How well do first-principles methods describe TaC2H6TeCl5 (Cmc21)?

Volume. Measurements give 17.25 Å³/atom (100 K, diffraction). Calculations give 18.06 Å³/atom with MACE-MPA-0+D3(BJ) (machine-learned potential), 17.24 Å³/atom with HSE06+D3(BJ), 17.34 Å³/atom with rVV10, 18.51 Å³/atom with HSE06+D3, 17.53 Å³/atom with r2SCAN+D3(BJ), 17.45 Å³/atom with SevenNet-0+D3(BJ) (machine-learned potential) and 17.3 Å³/atom with r2SCAN+rVV10.